Rb2TeO2F4 (I4/m) by r2SCAN meta-GGA (remark: without LO-TO splitting) -> highest phonon wavenumber at q = 0 (without LO–TO splitting) 832 1/cm
BN (F-43m), +3.6% uniaxial strain along [001], other dimensions held by HISS (remark: without LO-TO splitting) -> highest phonon wavenumber at q = 0 (without LO–TO splitting) 1073 1/cm [experiment: unstrained BN (F-43m): highest zone-centre phonon 1054 cm⁻¹]
InCr2B2 (Cmmm), +4.5% uniaxial strain along [010], other dimensions held by DFT (PBEsol) (remark: without LO-TO splitting) -> highest phonon wavenumber at q = 0 (without LO–TO splitting) 898 1/cm
MgSrNI (P-3m1) by r2SCAN meta-GGA (remark: without LO-TO splitting) -> highest phonon wavenumber at q = 0 (without LO–TO splitting) 473 1/cm
CoCa2O3 (Immm) by r2SCAN meta-GGA (remark: without LO-TO splitting) -> highest phonon wavenumber at q = 0 (without LO–TO splitting) 725 1/cm
K2MgGeCl6 (R-3) by PET-OMat-S (machine-learned potential) (remark: without LO-TO splitting) -> highest phonon wavenumber at q = 0 (without LO–TO splitting) 259 1/cm
HfCd2O4 (C2/m) by HSE06 hybrid DFT (remark: doubtful: two programs disagree under PBEsol; without LO-TO splitting) -> highest phonon wavenumber at q = 0 (without LO–TO splitting) 691 1/cm
B1 ZnSe, +3% biaxial strain in the (001) plane by PET-OMat-S (machine-learned potential) (remark: without LO-TO splitting) -> highest phonon wavenumber at q = 0 (without LO–TO splitting) 100 1/cm [experiment: unstrained ZnSe (zinc blende, F-43m): highest zone-centre phonon 205 cm⁻¹ (powder, 300 K, Raman scattering)]
YCsSSe (R3m) by DFT (PBEsol) (remark: without LO-TO splitting) -> highest phonon wavenumber at q = 0 (without LO–TO splitting) 249 1/cm
CoTa4Si (I422), -1.6% uniaxial strain along [110] by HSE06 hybrid DFT (remark: without LO-TO splitting) -> highest phonon wavenumber at q = 0 (without LO–TO splitting) 450 1/cm
LaAsO4 (I41/amd), on the lattice of InAsO4 by DFT (PBEsol) (remark: without LO-TO splitting) -> highest phonon wavenumber at q = 0 (without LO–TO splitting) 1013 1/cm
Pt3Al (Pm-3m) by EAM (force field) (remark: without LO-TO splitting) -> highest phonon wavenumber at q = 0 (without LO–TO splitting) 274 1/cm